- Zn2CdBe2Se5 (R3m, rhombohedral): HSE06 hybrid DFT calculated band gap 2.43 eV
- ordered In0.5Al0.5P0.75As0.25 (P-4m2, tetragonal): DD-r²SCANH calculated band gap 2.14 eV
- B2 AlPt (Pm-3m, cubic): HSE03 calculated band gap 0.00 eV [experiment: AlPt (P213): band gap 0 eV (a metal, no gap)]
- SnGe4Si (Cm, monoclinic): HISS calculated band gap 0.90 eV
- KTaO3 (Pm-3m), +2% uniaxial strain along [111]: HSE06 hybrid DFT calculated band gap 3.44 eV [experiment: KTaO3 (Pm-3m): band gap 3.5 eV (n-type)]
- TaCu2 (I4/mmm): HSE06 hybrid DFT calculated band gap 0.00 eV
- magnesium monoxide, +3.6% biaxial strain in the (110) plane, other dimensions held: r2SCAN meta-GGA calculated band gap 4.89 eV [experiment: unstrained MgO (Fm-3m): band gap 7.83 eV]
- Sr2CAs2ClBr (Cm, monoclinic), -1% uniaxial strain along [010]: DFT (PBEsol) calculated band gap 1.04 eV
- Ga4GeAs2Se (I-42m, tetragonal): r2SCAN meta-GGA calculated band gap 0.90 eV
- carborundum (I2_12_12_1, orthorhombic), at 20 GPa: r2SCAN meta-GGA calculated band gap 0.00 eV [experiment: SiC (α (mainly 6H), P63mc) at ambient pressure: band gap 2.86 eV (298 K)]
- Ag4NaBr5 (I4/mmm, tetragonal), +0.8% biaxial strain in the (001) plane: DD-RSH-CAM calculated band gap 3.42 eV
- ordered In0.2Ga0.2Al0.6Sb (R3m, rhombohedral): optB88-vdW (remark: doubtful: the gap is so narrow that the bands may be crossed or inverted) calculated band gap 0.06 eV
- La2Ni2AsP (P-6m2): HISS calculated band gap 0.00 eV
- orthorhombic potassium cyanide (Pmmn, orthorhombic), +6.75% shear strain between [001] and [100]: SCAN0 calculated band gap 7.88 eV
- Cu3N (Pm-3m), +1.6% biaxial strain in the (110) plane: MS-B86bl calculated band gap 0.18 eV [experiment: unstrained Cu3N (anti-ReO3, Pm-3m): optical gap 1.92 eV (UV-vis absorption)]
- HfSn2Se5Te (Cm), on the lattice of HfPt2Se5Te: r²SCAN+SOC (remark: doubtful: the gap is so narrow that the bands may be crossed or inverted) calculated band gap 0.02 eV
- HfSeH2 (Pmn2_1, orthorhombic), +2% uniaxial strain along [100]: HSE06 hybrid DFT calculated band gap 0.58 eV
- Co4Fe3Ge (P4/mmm, tetragonal): r²SCAN+rVV10 calculated band gap 0.00 eV
- InNaRb2I2Cl2 (P2/m, monoclinic): GW (G0W0@r²SCAN) calculated band gap 5.29 eV
- Mo5Nb2V (I4/mmm, tetragonal): LDA (VWN) calculated band gap 0.00 eV
- ditantalum carbide (Pnnm, orthorhombic): DFT (PBEsol) calculated band gap 0.00 eV [experiment: Ta2C (hexagonal): band gap 0 eV (metallic, no gap)]
- rock-salt lead monoselenide, -2.4% biaxial strain in the (110) plane: HSE12 calculated band gap 0.57 eV [experiment: unstrained PbSe (halite, Fm-3m): band gap 0.27 eV]
- MgCdSeS (Pmm2), -2.25% biaxial strain in the (001) plane: r2SCAN meta-GGA calculated band gap 1.14 eV
- Fe6In5Pb (Immm): HISS calculated band gap 0.00 eV